In experiments on unstrained Gd2O3 (Ia-3), the volume is 15.80 Å³/atom (293 K, diffraction). According to MACE-MPA-0 (machine-learned potential), hexagonal Gd2O3 (space group P-3m1) (+0.5% biaxial strain in the (10-10) plane) has a cell volume per atom of 14.5 Å^3/atom.